Simulation summary

kotulskite (PdTe)
functional: SevenNet-0 (machine-learned potential)
elastic constant C44: 10.67 GPa
Hill-averaged Poisson ratio: 0.467
aggregate compressional wave velocity VP: 3.475 km s⁻¹
S-wave velocity of the polycrystalline material: 0.865 km s⁻¹
Debye characteristic temperature from elastic data: 104.5 K
observed: Debye temperature 213 K (NiAs-type hexagonal, single crystal, calorimetric, low-temperature specific heat)

γ-AlTi (P4/mmm, No. 123)
functional: r²SCAN
remark: without LO-TO splitting
highest phonon wavenumber at q = 0 (without LO–TO splitting): 313 cm⁻¹

AlB2-type MoB2
functional: GGA-PBEsol
V/N: 8.6 A^3/atom
observed: volume 8.27 Å³/atom (diffraction)

ordered Ge0.25Si0.75 (P3m1, No. 156)
functional: WC
V/N: 20.7 A^3/atom

ordered Ge0.5Si0.5C (P-4m2, No. 115), (100) biaxial strain, ε = +1%
functional: GGA-PBEsol
c-axis lattice parameter: 4.497 Å
density: 4.595 g/cc
average nearest-neighbor distance ⟨dNN⟩: 1.922 Å
distance from germanium to the closest atom in its first coordination shell: 1.973 Å
longest Ge–X distance (X = first-shell neighbor): 1.982 Å
relative change in the (100) interplanar spacing: -0.316 %

fluorite-type PtGa2 (Fm-3m)
functional: GGA-PBE
K0: 109 GPa

cubic SrF2 (Fm-3m, No. 225)
functional: PET-OMAD-S (machine-learned potential)
K0: 74 GPa
observed: bulk modulus 69.87 GPa (fluorite, 300 K, adiabatic, ultrasonic pulse)

ZrVCSi (P4/mmm, No. 123)
functional: GGA-PBEsol
elastic constant C13: 56.41 GPa
elastic constant C33: 294.2 GPa
elastic constant C44: 50.49 GPa
Hill-averaged Poisson ratio: 0.279
aggregate compressional wave velocity VP: 7.241 km s⁻¹
S-wave velocity of the polycrystalline material: 4.011 km s⁻¹

TaMo (Pm-3m)
functional: GGA-PBEsol
remark: doubtful
mean Fermi speed: 8.014 10⁵ m/s

wurtzite ZnS (P63mc, No. 186), (0001) biaxial strain, ε = -0.75%
functional: GGA-PBEsol
remark: without LO-TO splitting
highest phonon wavenumber at q = 0 (without LO–TO splitting): 341 cm⁻¹
observed: unstrained ZnS (F-43m): highest zone-centre phonon 277 cm⁻¹ (Raman scattering at room temperature)

GaAlScN3 (P3m1, No. 156)
functional: LDA
V/N: 9.4 A^3/atom

ordered Sc0.5Al0.5N (P-4m2, No. 115), (001) biaxial strain, ε = -1.6%
functional: GGA-PBEsol
relative change in the (001) interplanar spacing: 1.920 %

TiW3Al2C2 (P3m1)
functional: r²SCAN
formation enthalpy: -0.27 eV atom⁻¹

hexagonal diamond Si (P63/mmc, No. 194), (0001) biaxial strain, ε = +2%
functional: GGA-PBE
energy relative to the unstrained structure: 10.77 meV/atom
mean in-plane normal stress in the tension-positive convention: 4.083 GPa

NbHfN2 (P-6m2, No. 187)
functional: PET-OMAD-S (machine-learned potential)
modulus of rigidity (Hill average): 137.9 GPa
isotropic Young's modulus in the Voigt–Reuss–Hill (VRH) scheme: 352.6 GPa
elastic constant C11: 459.6 GPa
elastic constant C12: 167.4 GPa
elastic constant C13: 167.3 GPa
elastic constant C33: 458.9 GPa

wurtzite GaN, (0001) biaxial strain, ε = -2.25%
functional: GGA-PBEsol
remark: doubtful
relative change in the (0001) interplanar spacing: 1.153 %

ordered In0.75Ga0.25N (R-3m, No. 166)
functional: GGA-PBEsol
calculated minimum direct band gap: 0.372 eV

Lu2YNa3S6 (C2/m, No. 12)
functional: GGA-PBEsol
V/N: 21.5 A^3/atom

MoTiC2 (R-3m)
functional: r²SCAN
density: 6.828 g/cc
average nearest-neighbor distance ⟨dNN⟩: 2.164 Å
lattice parameter a: 3.055 Å
c-axis lattice parameter: 15.15 Å
average distance from the Ti site to its 6 nearest neighbors: 2.159 Å

AlGaBP3 (P3m1, No. 156)
functional: GGA-PBEsol
lowest ω_opt(Γ) (< 0 if imaginary): 81.24 cm⁻¹
average lattice thermal conductivity at room temperature: 28.35 W/mK
300 K lattice thermal conductivity (LTC) transverse to the c axis: 31.78 W/mK
κL along the c axis at room temperature: 21.50 W/mK
average lattice thermal conductivity of the isotopically pure crystal at room temperature: 29.19 W/mK

YGa2N3 (P3m1, No. 156)
functional: GGA-PBEsol
remark: without LO-TO splitting
highest phonon wavenumber at q = 0 (without LO–TO splitting): 699 cm⁻¹

Zn4SeTe3 (P-4m2)
functional: PET-OMAD-S (machine-learned potential)
modulus of rigidity (Hill average): 23.71 GPa
isotropic Young's modulus in the Voigt–Reuss–Hill (VRH) scheme: 61.57 GPa
elastic constant C11: 88.91 GPa
elastic constant C12: 22.67 GPa
elastic constant C13: 41.19 GPa
elastic constant C33: 70.45 GPa

antifluorite Rb2S
functional: SevenNet-l3i5 (machine-learned potential)
V/N: 40.5 A^3/atom
observed: volume 37.31 Å³/atom (diffraction)

PtCuAl (P3m1)
functional: r²SCAN
formation enthalpy: -0.37 eV atom⁻¹

SrAs2O6 (P-31m, No. 162)
functional: PET-OMAD-S (machine-learned potential)
V/N: 12.7 A^3/atom

Ti2ScB6 (R-3m, No. 166)
functional: GGA-PBE
calculated electronic band gap: 0.00 eV

rock-salt SrS (Fm-3m), +2.4% biaxial strain in the (001) plane
functional: GLLB-SC
remark: doubtful
me*: 0.46 m0

LiMg2P2 (I4/mmm)
functional: MACE-MPA-0 (machine-learned potential)
remark: without LO-TO splitting
highest phonon wavenumber at q = 0 (without LO–TO splitting): 320 cm⁻¹

AlWTiC (P63mc, No. 186)
functional: GGA-PBEsol
formation enthalpy: -0.52 eV atom⁻¹

NiRu3 (P-6m2, No. 187)
functional: GGA-PBEsol
formation enthalpy: 0.07 eV atom⁻¹

2H-SiC (P63mc), -0.5% biaxial strain in the (10-10) plane
functional: GFN1-xTB (tight binding)
V/N: 11.2 A^3/atom
observed: unstrained SiC (P63mc): volume 10.34 Å³/atom (diffraction)

B3N2As (I-4m2, No. 119)
functional: HSE06@PBE
calculated electronic band gap: 1.53 eV